DFT results

Cu4 Pb2 S1 Se1 Te4 (Cm)
functional: DFT (PBEsol)
volume per atom: 26.6 A^3/atom

As3 Ga1 In5 Sb3 (Pmm2)
functional: DFT (r2SCAN)
volume per atom: 30.7 A^3/atom

C₁₀H₂I₂O₂S₂ (P2₁/c), at 1.5 GPa
functional: HSE06+D3(BJ)
volume per atom: 14.6 A^3/atom
experiment: C10H2I2O2S2 (P21/c) at ambient pressure: volume 16.37 Å³/atom (93 K, diffraction)

Pb2 Sn1 Te4 Zn1 (P4/mmm)
functional: DFT (r2SCAN)
volume per atom: 31.8 A^3/atom